PdSn₄Te₄ (space group P-43m, no. 215)
functional: r2SCAN+rVV10
ΔEf: -0.23 eV atom⁻¹

K2Ni3O7 (space group P-1)
functional: DFT-PBEsol
shear modulus: 29 GPa
modulus of elasticity: 79 GPa

Lu₇TiPt₁₆Cu₈ (space group P4/mmm, no. 123)
functional: DFT (r2SCAN)
shear modulus: 68 GPa
modulus of elasticity: 181 GPa

ZrPd₆Zn (space group P4/mmm, no. 123), (101) slab
functional: DFT (r2SCAN)
work function: 4.56 eV

(NH₄)₂Cd(NH₃)₂(C₂O₄)Cl₂ (space group P-1, no. 2)
functional: r2SCAN+rVV10
magnetic moment per atom: 0.00 μ_B/atom

strontium sulphate (SrSO₄) (space group I4₁/a, no. 88)
functional: DFT (r2SCAN)
bulk elastic modulus: 82 GPa
expt.: SrSO4 (celestite, Pnma): bulk modulus = 81.9 GPa

FeCo₂Ni (space group P4/mmm, no. 123)
functional: DFT (r2SCAN)
ΔEf: -0.06 eV atom⁻¹

wurtzite ZnS (space group P63mc)
functional: DFT (r2SCAN)
r2SCAN electronic dielectric constant: 5.38
expt.: ZnS (zincblende, F-43m): electronic permittivity = 5.07

orthorhombic copper metagermanate
functional: hybrid DFT (HSE06)
calculated energy gap: 3.95 eV
expt.: band gap = 3.5 eV (orthorhombic chain germanate, optical absorption)

Mg₄Ga₂N (space group I4₁/amd, no. 141)
functional: DFT (r2SCAN)
bulk elastic modulus: 74 GPa

Cs2Zn3Se4 (space group Ibam)
functional: r2SCAN+rVV10
ΔEf: -1.11 eV atom⁻¹

KNbO3 (space group P4mm), (100) surface, against: water
functional: band alignment (HSE06, as a correction to r2SCAN+rVV10)
remark: about 0.9 eV less on a face of like energy; a learned potential puts a cut that couldn't be used 0.21 J/m² lower
minimum HSE06 band-edge margin of the lowest-energy surface for straddling the water redox potentials at neutral pH: 0.37 eV